First-principles data

With DFT (PBEsol), we obtain for α-HGaO2 [Pnma] (-0.75% uniaxial strain along [010]) a mean electron mass of 0.29 electron masses.

With DFT (PBEsol), we obtain for NbRuO4 [Cmmm] (on the lattice of VNbO4) a density of states at the Fermi level of 0.508 states/eV per atom, a spin polarisation near the Fermi level of -26.61 % and a largest spin moment on one atom of 0.674 μB.

Calculations on AuMgP [P-62m] with r2SCAN meta-GGA (remark: doubtful: it includes the strain energy of another functional's geometry) yield an energy of formation of -0.35 eV per atom.

With DFT (PBE), we obtain for TaP [I41md] an elastic constant C44 of 115.0 GPa, a Poisson's ratio (Hill average) of 0.255, a longitudinal speed of sound in a polycrystal of 5.732 km/s, a transverse speed of sound in a polycrystal of 3.285 km/s and an elastic Debye temperature of 432.6 K.

With DFT (PBEsol), we obtain for CoRuMo2 [P3m1] a calculated band gap of 0.00 eV.

Calculations on SnSi2 [I-4m2] with GW (G0W0 from PBE) yield a calculated band gap of 0.69 eV.

With DFT (PBEsol), we obtain for chromium antimonide [P63/mmc] (on the lattice of CrAs) a density of states within about 0.2 eV of the Fermi level of 0.692 states/eV per atom, a mean Fermi velocity of 3.230 10⁵ m/s, a spin polarisation near the Fermi level of 5.18 % and a largest spin moment on one atom of 1.910 μB. As measured, unstrained CrSb (hexagonal, P63/mmc) has an ordered moment of 2.7 μB (for Cr, neutron diffraction).

With r2SCAN meta-GGA, we obtain for SnGe [P63/mmc] (at 4.5 GPa) a volume of 22.5 Å³ per atom.

Calculations on cubic SrMoO3 [Pm-3m] (on the lattice of BaMoO3) with SevenNet-0 (machine-learned potential) yield an elastic constant C11 of 136.7 GPa, an elastic constant C12 of 142.1 GPa and an elastic constant C44 of 31.57 GPa.

With DFT (PBEsol), we obtain for CsKPtF6 [F-43m] a volume of 18.3 Å³ per atom.

With DFT (PBEsol), we obtain for fcc copper a bulk modulus of 168 GPa. Experiment gives Cu (Fm-3m) a bulk modulus of 142 GPa (0 K).

Calculations on rutile TiO2 [P42/mnm] with DFT-LDA yield a lattice constant a of 4.555 Å, a lattice constant c of 2.923 Å, a density of 4.375 g/cm³, a mean distance to the nearest neighbour of 1.932 Å, a shortest distance from O to its first shell of neighbours of 1.932 Å and a longest distance from O to its first shell of neighbours of 1.957 Å. When it is measured, a = 4.59 Å (tP6) and the density is 4.2 g/cm³ (rutile, specific gravity).

Calculations on Al2InAs3 [P3m1] with GFN1-xTB (tight binding) (remark: without LO-TO splitting) yield a top optical phonon of 351 cm⁻¹.

With DFT (PBEsol), we obtain for D019 GaTi3 (-0.75% biaxial strain in the (0001) plane) a lattice constant a of 5.578 Å, a lattice constant c of 4.615 Å, a density of 5.698 g/cm³, a mean distance to the nearest neighbour of 2.744 Å, a shortest distance from Ga to its first shell of neighbours of 2.789 Å and a longest distance from Ga to its first shell of neighbours of 2.794 Å. Measurements on unstrained GaTi3 (α2, D0_19, P63/mmc) find a = 5.75, c = 4.636 Å.

With SevenNet-l3i5+D3(BJ) (machine-learned potential), we obtain for orthorhombic SZO [Pnma] (+1.5% biaxial strain in the (001) plane) a volume of 14.3 Å³ per atom. In the lab, unstrained SrZrO3 (Pnma) shows a volume of 13.79 Å³/atom (diffraction).

With LAK, we obtain for Ta2I [C2/m] a density of states within about 0.2 eV of the Fermi level of 0.773 states/eV per atom and a mean Fermi velocity of 4.005 10⁵ m/s.

Calculations on Nb2ScYO8 [P1] (-1.5% uniaxial strain along [010], other dimensions held) with GW (G0W0 from PBEsol) yield a calculated band gap of 4.25 eV.

With GFN1-xTB (tight binding), we obtain for platinum [Fm-3m] a volume of 17.3 Å³ per atom. Measurements on it find a volume of 15.09 Å³/atom (diffraction).

Calculations on Zr2HfGeO8 [P-4m2] (at 12 GPa) with DFT (PBEsol) yield a change in volume of -5.580 %.

Calculations on NbVCN [P3m1] with PET-OMAD-S (machine-learned potential) yield a volume of 9.8 Å³ per atom.

With DFT-LDA, we obtain for VTiO4 [P21/c] (-2.4% uniaxial strain along [100], other dimensions held) a net moment of 0.16 μB per atom.

Calculations on MoWCd2O8 [P2] with DFT (PBEsol) (remark: doubtful) yield a hole mass (harmonic mean over directions) of 1.037 m_e.

Calculations on niobium nitride [Fm-3m] (at 10 GPa) with DFT (PBE) yield a lattice constant a of 4.378 Å, a density of 8.463 g/cm³, a mean distance to the nearest neighbour of 2.189 Å, a shortest distance from N to its first shell of neighbours of 2.189 Å, a longest distance from N to its first shell of neighbours of 2.189 Å and a change in volume of -2.997 %. Experiment gives NbN (NaCl type, Fm-3m) at ambient pressure a density of 8.4 g/cm³. Experiment gives NbN (fcc, Fm-3m) at ambient pressure a = 4.4 Å.

With Stillinger-Weber (force field), we obtain for Cd7S5Se2 [R3m] a volume of 25.6 Å³ per atom.

With r2SCAN meta-GGA, we obtain for HfTiO4 [Pc] (+1.5% uniaxial strain along [001]) a lattice constant a of 4.811 Å, a lattice constant b of 5.312 Å, a lattice constant c of 5.070 Å, a density of 7.469 g/cm³, a mean distance to the nearest neighbour of 1.926 Å and a shortest distance from Hf to its first shell of neighbours of 2.046 Å. When unstrained HfTiO4 (Pbcn) is measured, the density is 7.21 g/cm³.

With DFT (PBEsol), we obtain for a two-dimensional structure of indium monoselenide (+2.4% uniaxial strain in its plane, at right angles to a shortest lattice vector, other dimensions held) an electron affinity of 4.68 eV.

Calculations on ordered MgS0.5Se0.5 [R3m] with DFT (PBEsol) yield a mean electron mass of 0.22 electron masses.

Calculations on zinc blende aluminum antimonide with r2SCAN meta-GGA yield a shear modulus (Hill average) of 32.33 GPa, a Young's modulus (Hill average) of 81.30 GPa, an elastic constant C11 of 86.01 GPa, an elastic constant C12 of 40.73 GPa and an elastic constant C44 of 41.05 GPa. Experiment gives AlSb (F-43m) a shear modulus of 31.9 GPa, a Young's modulus of 83 GPa (polycrystal, 298 K), a C11 of 87.7 GPa (cubic), a C12 of 43.4 GPa (cubic) and a C44 of 40.8 GPa (cubic).

Calculations on ordered In0.5Ga0.5Sb [P3m1] (at 2 GPa) with DFT (PBE) yield a volume of 31.8 Å³ per atom.

With PBE+SOC, we obtain for L12-ordered Au3Ag (+0.5% biaxial strain in the (001) plane) a volume of 17.8 Å³ per atom.

With DFT-LDA, we obtain for Cu8NiPt3 [Pmmm] a density of states within about 0.4 eV of the Fermi level of 0.607 states/eV per atom.

Calculations on ordered Sn0.5Si0.5O2 [Cmmm] (+2.4% biaxial strain in the (010) plane) with rigid-ion Morse (force field) (remark: without LO-TO splitting) yield a top optical phonon of 901 cm⁻¹.